Computed values

crystal; space group; case; functional; remark; result; expt.
GeSiO4; Cmmm; -; PBEsol; -; formation energy -2.25 eV/atom; -
trigonal TiMoS3Se; P3m1, trigonal; substitutional Bi on the Ti site, 1 out of 4; LDA; doubtful: it includes the strain energy of another functional's geometry; substitution energy 5.11 eV; -
polar orthorhombic zirconia; -; (1 0 0) face, thickness t = 5.3 Å; r2SCAN; doubtful: it includes the strain energy of another functional's geometry; surface energy 1.33 J/m2; ZrO2 (monoclinic, P21/c): mean surface energy = 3.4 J/m² (surface enthalpy, anhydrous surface, averaged over facets, calorimetry on nanoparticles)
monoclinic Pd3Pt2NiGe3; Pm, monoclinic; -; WC; doubtful: it includes the strain energy of another functional's geometry; formation energy -0.44 eV/atom; -
InNbO4; P2/c; -; r2SCAN; -; "lattice constant a 4.862 Å; lattice constant b 5.803 Å; lattice constant c 5.158 Å; density 6.201 g/cm³; mean distance to the nearest neighbour 1.955 Å; β of the conventional cell 91.03 °"; a = 4.836, b = 5.771, c = 5.144 Å (powder X-ray diffraction, on the paper's own axes)
trigonal InAl2As3; P3m1, trigonal; (11-20) face, thickness t = 6.2 Å; PBE; -; ionization energy 5.26 eV; -
orthorhombic In3Ga2P3As2; Imm2, orthorhombic; (1 0 0) face, thickness t = 4.1 Å; PBE; -; electron affinity 3.92 eV; -
cubic LaIn3; Pm-3m, cubic; (1 1 1) face, thickness t = 10.8 Å; PBEsol; -; density of states within about 0.2 eV of the Fermi level 0.549 states/eV per atom; -